Simulation summary

PBEsol gives rhombohedral Zr₂CoAuSn₂ (space group R3m) a D_calc of 9.228 g/cm^3, an average nearest-neighbour interatomic distance of 2.606 Å, a length of lattice vector a of 4.418 Å, a unit-cell edge length c of 21.58 Å and an average of the 8 shortest interatomic distances from the Co site of 2.633 Å. PBEsol gives Sr2HfPbO6 (space group P4/mmm) a D_calc of 7.588 g/cm^3, an average nearest-neighbour interatomic distance of 2.230 Å, a length of lattice vector a of 4.162 Å, a unit-cell edge length c of 8.299 Å and an average of the 6 shortest interatomic distances from the Pb site of 2.097 Å. r²SCAN gives tetragonal Sc₂TaBiO₈ (space group I4̄) a D_calc of 7.406 g/cm^3, an average nearest-neighbour interatomic distance of 1.995 Å, a length of lattice vector a of 5.061 Å, a unit-cell edge length c of 10.64 Å and an average of the 4 shortest interatomic distances from the Bi site of 2.031 Å. PBEsol predicts that PbFe2OS2 (space group Pmmn) has a D_calc of 6.346 g/cm^3, an average nearest-neighbour interatomic distance of 2.086 Å, a length of lattice vector a of 3.553 Å, a lattice parameter b of 9.336 Å, a unit-cell edge length c of 6.295 Å and an average of the 2 shortest interatomic distances from the Pb site of 2.433 Å. PBE gives LuNi2 Laves phase (space group Fd-3m) (-1.6% uniaxial strain along [001]) a D_calc of 10.97 g/cm^3, an average nearest-neighbour interatomic distance of 2.628 Å, a min. Lu–1NN distance of 2.901 Å, a maximum first-shell bond length around lutetium of 3.063 Å and a mean transverse strain ε_trans of 0.597 %. In the lab, Bi2O2Te (I4/mmm) shows a = 3.98, c = 12.7 Å (tetragonal layered). PBEsol predicts that tetragonal Bi₂O₂Te (space group I4/mmm) has a D_calc of 9.680 g/cm^3, an average nearest-neighbour interatomic distance of 2.547 Å, a length of lattice vector a of 3.964 Å, a unit-cell edge length c of 12.61 Å and an average of the 20 shortest interatomic distances from the Te site of 3.641 Å. PBEsol predicts that monoclinic BaCaMg₄P₄ (space group P2/m) has a D_calc of 2.876 g/cm^3, an average nearest-neighbour interatomic distance of 2.677 Å, a length of lattice vector a of 7.229 Å, a lattice parameter b of 4.284 Å, a unit-cell edge length c of 7.429 Å and a β (conventional cell) of 90.29 °. As measured, unstrained InN (P63mc) has a density of 6.81 g/cm³ (298 K). r²SCAN gives rock-salt InN (+1.5% uniaxial strain along [001]) a D_calc of 8.393 g/cm^3, an average nearest-neighbour interatomic distance of 2.321 Å, a min. N–1NN distance of 2.321 Å, a maximum first-shell bond length around nitrogen of 2.366 Å and a mean transverse strain ε_trans of -0.447 %. When ZrSe2 (P-3m1) is measured, the density is 5.48 g/cm³ (hexagonal) and a = 3.771, c = 6.128 Å (1T trigonal, powder X-ray diffraction refinement). PBE+D3(BJ) predicts that trigonal ZrSe₂ (space group P3̄m1) has a D_calc of 5.672 g/cm^3, an average nearest-neighbour interatomic distance of 2.686 Å, a length of lattice vector a of 3.737 Å, a unit-cell edge length c of 6.033 Å and an average of the 6 shortest interatomic distances from the Zr site of 2.686 Å. Measurements on LiCrS2 (P-3m1) find a density of 3.26 g/cm³ (ordered NiAs type, X-ray density, X-ray diffraction) and a = 3.464, c = 6.037 Å (filled CdI2 type, 293 K). LDA gives trigonal LiCrS₂ (space group P3̄m1) (remark: not the ground state) a D_calc of 3.493 g/cm^3, an average nearest-neighbour interatomic distance of 2.405 Å, a length of lattice vector a of 3.417 Å, a unit-cell edge length c of 5.784 Å and an average of the 6 shortest interatomic distances from the Cr site of 2.362 Å. In the lab, MnGeO3 (R-3) shows a = 5.013 Å (ilmenite, high-pressure phase). In the lab, MnGeO3 (orthopyroxene, Pbca) shows a density of 4.777 g/cm³ (calculated from lattice constants, X-ray diffraction). PBE predicts that ilmenite-type MnGeO3 (space group R-3) has a D_calc of 5.412 g/cm^3, an average nearest-neighbour interatomic distance of 1.941 Å, a length of lattice vector a of 5.070 Å, a unit-cell edge length c of 14.52 Å and an average of the 6 shortest interatomic distances from the Ge site of 1.938 Å. PBE predicts that CaZnGeSe3 (space group P-6) has a D_calc of 4.538 g/cm^3, an average nearest-neighbour interatomic distance of 2.681 Å, a length of lattice vector a of 6.907 Å, a unit-cell edge length c of 3.676 Å and an average of the 6 shortest interatomic distances from the Zn site of 2.722 Å.